First-principles data

We ran r2SCAN on HfCd2 (Fd-3m, cubic) and found that its atomic volume is 20.6 Å^3/atom.
When KCuH3 (I4/mcm, tetragonal) (uniaxial strain ∥ [110]: -2.4%) is calculated with PBEsol, the atomic volume is 11.1 Å^3/atom.
When NiCoC2O6 (R-3) is calculated with PET-OMat-S (machine-learned potential), the atomic volume is 9.5 Å^3/atom.
When CSi2O6 (C222, orthorhombic) (under 2 GPa) is calculated with PBEsol, the atomic volume is 11.5 Å^3/atom.
We ran r2SCAN on Li2ZrF6 (P-31m, trigonal) and found that its atomic volume is 10.9 Å^3/atom. In the lab, it shows a volume of 11.12 Å³/atom (diffraction).
When Rb5PI2 (P4/mmm, tetragonal) is calculated with PET-OMAD-S+D3(BJ) (machine-learned potential), the atomic volume is 50.6 Å^3/atom.
We ran PBE on Cs5LiS3 (P-62m, hexagonal) (under 2 GPa) and found that its atomic volume is 36.2 Å^3/atom.
We ran MACE-MPA-0+D3(BJ) (machine-learned potential) on YAlO3 (R32, rhombohedral) and found that its atomic volume is 11.5 Å^3/atom. Measurements on YAlO3 (P63/mmc) find a volume of 12.34 Å³/atom (diffraction).
When Hg2TeS (Imma, orthorhombic) is calculated with PBE, the atomic volume is 45.2 Å^3/atom.
When CuZnSe2 (R3m, rhombohedral) (under biaxial strain of -2% in the (0001) plane) is calculated with PBE, the atomic volume is 21.7 Å^3/atom.
We ran PBE+D3(BJ) on Mo2SSe3 (P-6m2, hexagonal) and found that its atomic volume is 19.1 Å^3/atom.
We ran PBEsol on rhombohedral KNbO3 (R3m, rhombohedral) and found that its atomic volume is 12.8 Å^3/atom. Experiment gives KNbO3 (P4mm) a volume of 12.98 Å³/atom (diffraction).